First-principles data

| compound | space group | system | experiment | method | remark | result |
|---|---|---|---|---|---|---|
| Cd2 Mg3 Pd4 | P-3m1 | on the lattice of Mg3Pd4In2 | - | DFT-LDA | - | density of states within about 0.2 eV of the Fermi energy 0.355 states/eV per atom |
| Ga5 N2 Sb3 | R3m | - | - | mTASK | - | density of states within about 0.2 eV of the Fermi energy 0.150 states/eV per atom |
| Fe1 Ta2 W1 | P4/mmm | no spin | - | HSE06 hybrid DFT | doubtful: it includes the strain energy of another functional's geometry | ΔE relative to the FM-initialized calculation 459.0 meV per Fe atom |
| H1 Ir1 S2 | Pmn2_1 | - | - | HSE06+D3(BJ) | - | calculated Eg^dir 1.814 eV; median optical transition energy E_med 4.869 eV |
| Be1 Cd2 S1 Se2 | Imm2 | - | - | LMBJ | - | directionally averaged hole effective mass (harmonic mean) 0.482 m0 |
| U3RuRh2Sn3 | P-6 | - | - | optB88-vdW | - | density of states within about 0.2 eV of the Fermi energy 1.596 states/eV per atom; spin polarization near the Fermi level 82.99 %; largest atomic spin magnetic moment 1.874 μB |
| monoclinic digallium triselenide | - | +1.8% shear strain between [100] and [010] | unstrained Ga2Se3 (β, Cc): band gap 1.98 eV (300 K, electrical) | r2SCAN meta-GGA | - | calculated Eg^dir 1.595 eV |
| Pt2Mo-type VNi2 | Immm | - | volume 11.57 Å³/atom (diffraction) | MEAM (force field) | doubtful: it relaxed to a cell whose proportions differ from the given one's by over 8% | volume per atom 12 Å³/atom |
| Be1 Cu2 Se4 Si1 | Pmm2 | - | - | B1WC | - | calculated Eg 1.0 eV |
| Al1 B2 Ga2 N5 | R3m | - | - | HSE06 hybrid DFT | - | energy at which optical absorption first reaches 10 per micrometre 5.771 eV; optical reflectance for 589 nm light 13.53 %; real part of the complex refractive index at 589 nm 2.164; imaginary refractive index (589 nm) 0.000; real part of the complex refractive index at 193 nm 2.676; imaginary refractive index (193 nm) 0.320 |
| Mo1 Ru2 Ti1 | P4/mmm | -0.8% biaxial strain in the (100) plane | - | PET-MAD-S 1.6 (machine-learned potential) | - | strain energy per atom 2.000 meV atom⁻¹; mean in-plane stress (negative in compression) -2.735 GPa |
| PbI2 (lead diiodide) | - | nanosheet, +0.5% biaxial strain in its plane | - | DFT-LDA | - | electron affinity 4.0 eV |